DFT results

MoMn<sub>2</sub>Al, film, in (110) orientation,, about 8 Å thick, with Ga for the outermost Al; GGA-PBEsol; work function φ 4.78 eV
BaGa (P6<sub>3</sub>/mmc, no. 194), (11-20)-oriented surface, 16.8 Å film; HSE06 hybrid DFT (remark: doubtful: it includes the strain energy of another functional's geometry); E<sub>surf</sub> 0.55 J m⁻²
ordered ScTe<sub>0.5</sub>Se<sub>0.5</sub> (P6<sub>3</sub>/mmc, no. 194); HSE06 hybrid DFT; density of electronic states g(E) within roughly 0.4 eV on either side of the Fermi level 0.340 states/eV per atom
YRhPtSi<sub>2</sub> (I-4m2, no. 119), neutral interstitial O, 25-atom cell, from the pure elements; r2SCAN meta-GGA; ΔE<sub>f</sub> -2.35 eV
Na<sub>2</sub>HgSnSe<sub>4</sub> (I-4, no. 82), (100)-oriented surface, 6.7 Å film; HSE06 hybrid DFT; conduction band minimum below the vacuum level 3.45 eV
MgCd<sub>2</sub>Se<sub>3</sub> (Imm2, no. 44), neutral Se vacancy (next to 2 Cd and 2 Mg), 30-atom cell; HSE06 hybrid DFT; calculated maximum bandgap in the neighbourhood of the Fermi energy 2.477 eV; calculated HOMO-LUMO gap 2.477 eV
FeCoNiAl (F-43m), Ir substituting for Co, 1 in 8; DFT-LDA (remark: doubtful: it includes the strain energy of another functional's geometry); ΔE<sub>sub</sub> -0.14 eV
AgSn (I4/m), (100) surface, 10.6 Å film; HSE12s; density of electronic states g(E) within roughly 0.2 eV on either side of the Fermi level 0.410 states/eV per atom
BaReF6 (R-3m), (11-20) surface, 7.5 Å film; HSE06 hybrid DFT; VBM depth below vacuum 7.08 eV
CsCl-type PdIn, Mn-for-Pd substitution, 1 in 16; GGA-PBEsol; density of electronic states g(E) within roughly 0.4 eV on either side of the Fermi level 0.387 states/eV per atom; spin polarization ratio near the Fermi energy -9.12 %; largest single-site spin moment (m<sub>max</sub>) 3.036 Bohr magnetons
Pb<sub>3</sub>Mg<sub>2</sub>Se<sub>2</sub>Te<sub>3</sub> (Immm, no. 71); PET-MAD-S 1.6 (machine-learned potential); V/N 29.5 Å3/atom
AlIn<sub>2</sub>Ga<sub>3</sub>PAs<sub>5</sub> (R3, no. 146); r²SCANh; median energy of optical transitions 4.643 eV
SrCa3Ge2 (Pmc21), (010) surface, 9.0 Å film; HSE06 hybrid DFT; E<sub>surf</sub> 0.63 J m⁻²
GaAl<sub>3</sub>As<sub>2</sub>PBi (Cm, no. 8); GGA-PBEsol; E<sub>form</sub> -0.25 eV/atom
Hg3SeTe2 (P3m1), Sb substituting for Te (site 3 of 4), 1 in 16; GGA-PBEsol (remark: doubtful: it includes the strain energy of another functional's geometry); ΔE<sub>sub</sub> 0.77 eV
HfTaSnS6 (P3m1); optB88-vdW; density of electronic states g(E) within roughly 0.4 eV on either side of the Fermi level 0.243 states/eV per atom
Ba<sub>3</sub>AlSb<sub>2</sub>SO<sub>8</sub> (P-1, no. 2), close pair; GGA-PBEsol (remark: doubtful: the cells may differ in a second way, such as a distortion that only some of them made, so their differences needn't come from the stated change); pair association energy (negative favors association) -0.755 eV
Mg<sub>2</sub>Sn<sub>2</sub>GeO<sub>8</sub> (C2/m, no. 12), neutral O vacancy (next to 3 Mg and 1 Sn), 26-atom cell, from the pure elements; r2SCAN meta-GGA; ΔE<sub>f</sub> 4.28 eV
MgH<sub>2</sub>OCl<sub>2</sub> (Pnma, no. 62), (001)-oriented surface, 11.3 Å film; HSE06 hybrid DFT; VBM depth below vacuum 6.30 eV
Pt2GeSi2 (P21/m), (010) surface, 7.2 Å film; PET-MAD-S 1.6 (machine-learned potential); E<sub>surf</sub> 1.34 J m⁻²
Hf<sub>2</sub>Zr<sub>2</sub>SiC<sub>2</sub> (Cmcm, no. 63); GGA-PBEsol; density of electronic states g(E) within roughly 0.4 eV on either side of the Fermi level 0.458 states/eV per atom; G<sub>VRH</sub> 106.1 GPa; Hill Young's modulus E<sub>H</sub> 265.7 GPa; maximum zone-centre phonon frequency ω<sub>max</sub> of the modelled cell 579.8 cm-1; alloy formation enthalpy from the Cmcm parent compounds Zr<sub>4</sub>SiC<sub>2</sub> and Hf<sub>4</sub>SiC<sub>2</sub> 17.55 meV atom⁻¹; Poisson's ratio from the Hill-averaged bulk and shear moduli 0.252
Cu2CrSe4 (I-42m), sheet, 1 layer; HLE17; conduction band minimum below the vacuum level 6.40 eV
chalcopyrite CdGeP<sub>2</sub> (I-42d, no. 122), Te-for-Cd substitution, 1 in 10; HSE06 hybrid DFT; calculated maximum bandgap in the neighbourhood of the Fermi energy 1.380 eV; calculated HOMO-LUMO gap 1.380 eV; vs experimental value: undoped CdGeP2 (I-42d): band gap = 1.8 eV
Sc<sub>2</sub>InN<sub>3</sub> (P4/mmm, no. 123), Se-for-N substitution (next to 1 In and 5 Sc), 1 in 24; PET-MAD-S 1.6 (machine-learned potential); ΔE<sub>sub</sub> 2.50 eV
Zr5Pb3 (P63/mcm); r²SCAN+SOC; density of electronic states g(E) within roughly 0.4 eV on either side of the Fermi level 0.650 states/eV per atom
SrAl6HfO12 (C2), neutral Al vacancy (site 4 of 4), 40-atom cell, from the pure elements; r2SCAN meta-GGA; ΔE<sub>f</sub> 10.70 eV
Zr<sub>2</sub>Ti<sub>2</sub>N<sub>3</sub> (C2/m, no. 12), (001)-oriented surface, 10.2 Å film; HSE12; calculated E<sub>g</sub> 0.00 eV
ordered ZrS<sub>1.5</sub>Te<sub>0.5</sub> (C2/m, no. 12), As-for-S substitution (site 2 of 3), 1 in 18; PET-OMat-S+D3(BJ) (machine-learned potential); ΔE<sub>sub</sub> 2.26 eV
CaZnPtGe<sub>2</sub> (I-4m2, no. 119); OFR2; density of electronic states g(E) within roughly 0.4 eV on either side of the Fermi level 0.335 states/eV per atom
AgMnO<sub>2</sub> (C2/m, no. 12), (100)-oriented surface, 10.7 Å film; r²SCAN+rVV10 (remark: not the ground state; doubtful: it includes the strain energy of another functional's geometry); E<sub>surf</sub> 0.63 J m⁻²
ZrNbMn2 (Fm-3m), (110) surface, 8.7 Å film; MS-PBEl (remark: doubtful: it includes the strain energy of another functional's geometry); E<sub>surf</sub> 2.36 J m⁻²
pyrite-type SnO2 (Pa-3), Si substituting for O, 6.25% Si; HSE06 hybrid DFT; lattice constant a 5.222 Å; doped-site bond distance d<sub>avg</sub>, averaged over the 3 nearest neighbours 2.175 Å; atomic volume change ΔΩ/Ω<sub>0</sub> 8.126 %